[HSE06] Ba2CaZn3O3S3 (R3): V/N = 20.0 Å³/atom
[r²SCAN] Ti2Cr (Cmcm), (001) in-plane biaxial strain of -1.5%: V/N = 14.8 Å³/atom
[PBEsol] LaY2LuO6 (P3m1), (0001) in-plane biaxial strain of -1.5%: V/N = 13.6 Å³/atom
[r²SCAN] CsKH2S2 (Pm), +1% biaxial strain in the (100) plane: V/N = 28.0 Å³/atom
[PBEsol] ordered Nb0.5Ta1.5Si (Fmm2): V/N = 15.9 Å³/atom
[LDA+U] ordered Hg0.75Zn0.25Te (Amm2), at 2 GPa: V/N = 30.6 Å³/atom
[r2SCAN+rVV10] MnNi2AuN (P4/mmm): V/N = 11.5 Å³/atom
[PBEsol] ZrTi2Nb6 (Fmmm) (remark: doubtful: it relaxed to a cell whose proportions differ from the given one's by over 8%): V/N = 17.8 Å³/atom
[HISS] cadmium oxide (CdO) (Fm-3m), (001) in-plane biaxial strain of +1.6%: V/N = 13.0 Å³/atom [expt.: unstrained CdO (Fm-3m): volume 12.94 Å³/atom (diffraction)]
[PBEsol] Rh2PdAl (P4/mmm): V/N = 13.7 Å³/atom
[r2SCAN+SOC] Ba3La3AlGa2Si3 (C2): V/N = 30.5 Å³/atom
[r2SCAN+D3(BJ)-ATM] Ca2LaBiO6 (C2/m): V/N = 15.1 Å³/atom
[r2SCAN+rVV10] YCuMnGe2 (I-4m2), -0.75% uniaxial strain along [110]: V/N = 17.2 Å³/atom
[r2SCAN+rVV10] magnesium molybdate (MgMoO4) (P21/c): V/N = 26.6 Å³/atom [expt.: MgMoO4 (C2/m): volume 13.23 Å³/atom (293 K, diffraction)]
[PET-OMat-S (machine-learned potential)] BaCo2As2 (Fmmm): V/N = 20.0 Å³/atom
[WC] SrMgZnGa2 (I-4m2), at 2 GPa: V/N = 20.9 Å³/atom
[PET-OMat-S (machine-learned potential)] Nb6TaZn (I4/mmm): V/N = 18.0 Å³/atom
[HSE06] NbVC (P21/m): V/N = 12.3 Å³/atom
[PBEsol] Tl2InH3F6 (C2/m): V/N = 19.0 Å³/atom
[HSE06+D3(BJ)] ZrSn2S3Se3 (P3m1): V/N = 23.0 Å³/atom
[r²SCAN] La4O4TeS (Cmmm): V/N = 21.2 Å³/atom
[LDA] Y2IrCuC (P4/mmm): V/N = 17.9 Å³/atom
[r²SCAN] Li3Ti3Ir3SnSi2 (Imm2): V/N = 13.9 Å³/atom
[HSE06] PdAuPtSn2 (P3m1): V/N = 19.5 Å³/atom
[Tersoff (force field)] ordered Si0.5Ge0.5 (R-3m): V/N = 21.3 Å³/atom
[HSE06] SrRu2O6 (P-31m): V/N = 13.6 Å³/atom
[PET-OMat-S (machine-learned potential)] KAgO2 (C2/c), +0.5% biaxial strain in the (001) plane: V/N = 21.0 Å³/atom
[revTPSS] SrCaNCl (R-3m): V/N = 21.1 Å³/atom
[BEEF-vdW] LaCuGe3 (I4mm): V/N = 20.4 Å³/atom
[LDA] BaIrNiCu (R3m), (0001) in-plane biaxial strain of +0.8%: V/N = 20.0 Å³/atom
[PET-MAD-S 1.6 (machine-learned potential)] Pd2Cl3F5 (Cm): V/N = 16.2 Å³/atom
[MACE-MPA-0 (machine-learned potential)] Li3Nb3Fe2OsSn3 (Imm2): V/N = 14.8 Å³/atom